Calculated properties

1. Ga2Al2AsSb3 in P-4m2: DFT-PBEsol Debye temperature derived from elastic moduli 281.4 K, reciprocal of the direction-averaged inverse hole effective mass 0.104 m₀
2. Ta2WRu in P4/mmm: DFT (r2SCAN) lowest q = 0 optical phonon frequency ν_opt (minus sign if imaginary) 99.73 cm⁻¹
3. Lu2Si3N4O3 in P-421m, on the lattice of La2Si3N4O3: PBE0 theoretical electronic band gap 4.50 eV
4. Hf₂Zr₃S₁₀, freestanding sheet, +2.4% biaxial strain in its plane: HSE06@PBE theoretical electronic band gap 2.50 eV
5. PbZnO₂ in P4/nmm: PBE+D3(BJ) lowest q = 0 optical phonon frequency ν_opt (minus sign if imaginary) 31.42 cm⁻¹
6. Pt₂Si in P6₃/mmc: DFT-PBE average volume per atom 15.2 Å3/atom [measured: Pt2Si (I4/mmm): volume 15.49 Å³/atom (diffraction)]
7. Ga₂AlN₃ in P3m1, +1% biaxial strain in the (0001) plane: DFT-PBE average electron effective mass 0.21 m₀
8. PbF₄ in I4/mmm, at 2 GPa: PBE+D3(BJ) average volume per atom 14.4 Å3/atom [measured: PbF4 (I4/mmm) at ambient pressure: volume 14.48 Å³/atom (diffraction)]